Be2Sn2P3As in C2, +2.4% biaxial strain in the (001) plane / DFT-r2SCAN / energy relative to the unstrained cell 11.08 meV/atom / mean in-plane stress, positive in tension 3.505 GPa
Cu3Au-type Ni$_{3}$Sn, (001)-plane biaxial strain: +3%, cell clamped out of plane / DFT-HSE06 (remark: without LO-TO splitting) / highest zone-center phonon 227 cm⁻¹
Sc$_{2}$GaN$_{3}$ (scandium gallium nitride) in P$\bar{3}$m1, (0001)-plane biaxial strain: -1% / TASK / calculated smallest direct gap 2.785 eV
HfSn2Se6 in R-3, at 2 GPa / HSE06+D3(BJ) / calculated band gap 0.50 eV
MgGeN$_{2}$ in R$\bar{3}$m, (10$\bar{1}$0)-plane biaxial strain: -1.5% / DFT-HSE06 / calculated smallest direct gap 4.443 eV; vs experimental value: MgGeN2 (Pna21): band gap 4.28 eV (film, optical transmittance)
Lu$_{2}$CrAuC (lutetium chromium gold carbide) in P4/mmm, pressure: 4 GPa / r²SCAN+rVV10 / density of states within about 0.2 eV of the Fermi level 0.333 states/eV per atom / spin polarisation near the Fermi level 27.86 %
GaAl$_{5}$P$_{3}$As$_{3}$ in P3m1 / DFT-PBEsol (remark: without LO-TO splitting) / highest zone-center phonon 449 cm⁻¹
KTl$_{3}$Br$_{4}$ (potassium thallium bromide) in Pm$\bar{3}$m / DFT-PBEsol / formation energy -1.13 eV per atom
HfAlC$_{2}$ (hafnium aluminum carbide) in P4/mmm, -1.2% [001] uniaxial strain / DFT-r2SCAN (remark: without LO-TO splitting) / highest zone-center phonon 693 cm⁻¹
SiSe2 in I-42d / DFT-r2SCAN / electron effective mass 0.51 electron masses
Ag$_{4}$Cu$_{4}$Bi$_{3}$Sb (silver copper bismuth antimonide) in P$\bar{4}$3m / r²SCAN-L / volume 21.0 Å³ per atom
intermetallic Ta$_{2}$Nb$_{3}$W in Cm / DFT-r2SCAN / density 12.95 g/cm³ / mean distance to the nearest neighbour 2.807 Å / lattice constant a 10.37 Å / lattice constant b 3.259 Å / lattice constant c 6.579 Å / β of the conventional cell 108.1 °